Calculated properties

Formula & Symmetry & System & Functional & Remark & Result & observed \\
\hline
cubic B6 Co21 Ga2 & Fm$\bar{3}$m & Ir substitutional on Co (IrCo) (next to 2 B), 1 in 21 & LDA & doubtful & net spin magnetisation per cell 9.971 Bohr magnetons & - \\
rhombohedral Au4 Zn1 & R$\bar{3}$m & (10$\bar{1}$1) face, 10.0 Å film & r2SCAN & - & avg. NN distance r$_{NN}$ 2.684 Å; distance between the top and bottom atomic planes of the slab 8.990 Å; shortest nearest-neighbor distance 2.562 Å & - \\
YPt2Pd3 & R-3m & (0001) surface, 21.1 Å film & PBEsol & - & near-Fermi-level density of states (DOS, window half-width ≈ 0.2 eV) 0.848 states/eV per atom & - \\
Ba3 Cu1 Pd3 & - & (001)-oriented film, about 15 Å thick (on the ordered crystal's own axes), with Pt for the outermost Pd & HSEsol+SOC & - & computed bandgap 0.00 eV & - \\
monoclinic Co5 Fe1 Ni2 Ru2 & Cm & - & r2SCAN & doubtful: it includes the strain energy of another functional's geometry & energy of mixing ΔE$_{mix}$ (reference states: Fe$_{3}$Co$_{5}$Ni$_{2}$ and Ru$_{3}$Co$_{5}$Ni$_{2}$, both in space group Cm) 16.39 meV atom⁻¹ & - \\
orthorhombic Ir1 Y1 Zn1 & Cmcm & - & N12 & - & near-Fermi-level density of states (DOS, window half-width ≈ 0.4 eV) 0.503 states/eV per atom & - \\
InAl2Sb3 & Cc & - & r2SCAN & - & computed bandgap 1.31 eV & - \\
MgHfZn2 & P4/mmm & - & r2SCAN & - & computed bandgap 0.00 eV & - \\
rhombohedral Cd3 Mg1 Se1 Te3 & R3m & neutral vacant Te site (VTe) (site 2 of 3), 32-atom cell & GW (G0W0 from r2SCAN) & - & computed largest E$_{g}$ near the Fermi energy 1.887 eV; computed HOMO-LUMO energy gap ΔE$_{HL}$ 1.887 eV & - \\
monoclinic ordered Mo$_{0.875}$W$_{0.125}$N & C2/m & - & r2SCAN & - & volume per atom 10.0 A^3/atom & - \\
tetragonal Sn2 Tm1 Zn1 & P4/nmm & - & HSE12s & - & net magnetic moment μ 0.27 μB/atom & - \\
Fr5AuBr4 & I4/mmm & (100) surface, 5.2 Å film & PBEsol & - & ionisation energy 4.66 eV & - \\
orthorhombic Ca4 Mg1 S4 Te1 & Immm & - & r2SCAN & - & E$_{f}$ -2.11 eV atom⁻¹ & - \\
tetragonal F4 Tl2 Zn1 & I4/mmm & - & optB86b-vdW & doubtful: it includes the strain energy of another functional's geometry & E$_{f}$ -2.10 eV atom⁻¹ & - \\
Au2CuAgIn4Te8 & Amm2 & - & r2SCAN & - & average distance from Ag to its 4 nearest neighbors 2.760 Å & - \\
Rb2NbF2Br4 & C2/m & - & PET-MAD-S 1.6 (machine-learned potential) & - & E$_{f}$ -2.18 eV atom⁻¹ & - \\
monoclinic Br1 F2 Hg1 Rb1 & P2$_{1}$/m & (010) face, 4.8 Å film & PBEsol & - & electron affinity 3.37 eV & - \\
cubic Co1 Hf1 Ru1 Zr1 & F$\bar{4}$3m & (110) face, 6.7 Å film & LDA & - & near-Fermi-level density of states (DOS, window half-width ≈ 0.2 eV) 0.764 states/eV per atom; maximum local spin moment 0.002 Bohr magnetons & - \\
Br1 La1 O1 & - & (101)-oriented film, about 14 Å thick, with Sb for the outermost La & HSE06 & - & ionisation energy 6.60 eV & - \\
orthorhombic ordered Hf$_{0.5}$Ti$_{1.5}$Ge & Fmm2 & - & rev-vdW-DF2 & - & near-Fermi-level density of states (DOS, window half-width ≈ 0.4 eV) 0.955 states/eV per atom & - \\
tetragonal S2 Sn1 & I4$_{1}$/amd & Rh substitutional on Sn (RhSn), 1 in 8 & PBEsol & doubtful & net spin magnetisation per cell 0.005 Bohr magnetons; maximum local spin moment 0.000 Bohr magnetons & - \\
orthorhombic Co3 Ir1 Si2 & Pmc2$_{1}$ & neutral Co on the Ir site (CoIr), 24-atom cell, from the pure elements & r2SCAN+rVV10 & doubtful: it includes the strain energy of another functional's geometry & defect formation energy 0.43 eV & - \\
rhombohedral Mo3 Ru7 Ti3 & R3m & W substitutional on Mo (WMo) (next to 4 Mo and 12 Ru), 1 in 12 & PBEsol & - & near-Fermi-level density of states (DOS, window half-width ≈ 0.4 eV) 1.193 states/eV per atom & - \\
rhombohedral ordered AlAs$_{0.6}$Sb$_{0.4}$ & R3m & - & optB86b-vdW & - & computed largest E$_{g}$ near the Fermi energy 0.616 eV; computed HOMO-LUMO energy gap ΔE$_{HL}$ 0.616 eV & - \\
cubic Ba2 Ho1 Nb1 O6 & Fm$\bar{3}$m & - & PBEsol & - & unit-cell parameter a 8.396 Å & a = 8.439 Å (polycrystal, powder X-ray diffraction) \\
orthorhombic Ca2 Cu1 Pd2 & Fdd2 & - & SevenNet-0 (machine-learned potential) & - & bulk modulus B 55 GPa & - \\
ScAg2InO4 & P-3m1 & (10-10) surface, 8.4 Å film & r2SCAN & - & ionisation energy 5.50 eV & - \\
orthorhombic Nb8 Pt1 & Fmmm & - & PBEsol & - & volume per atom 17.1 A^3/atom & - \\
monoclinic Mg2 N2 Zn1 & C2/m & - & PBEsol & - & computed smallest valence-to-conduction band gap at the same k-point 0.600 eV & - \\
monoclinic Au4 Y1 & C2/m & - & PET-OMAD-S (machine-learned potential) & - & E$_{f}$ -0.61 eV atom⁻¹ & - \\
1T-TiSe$_{2}$ & - & - & TASK & - & near-Fermi-level density of states (DOS, window half-width ≈ 0.4 eV) 0.220 states/eV per atom & - \\
trigonal Mg1 Pb1 S3 Sn1 & P3m1 & (11$\bar{2}$0) face, 7.9 Å film & HISS & - & computed bandgap 2.18 eV & - \\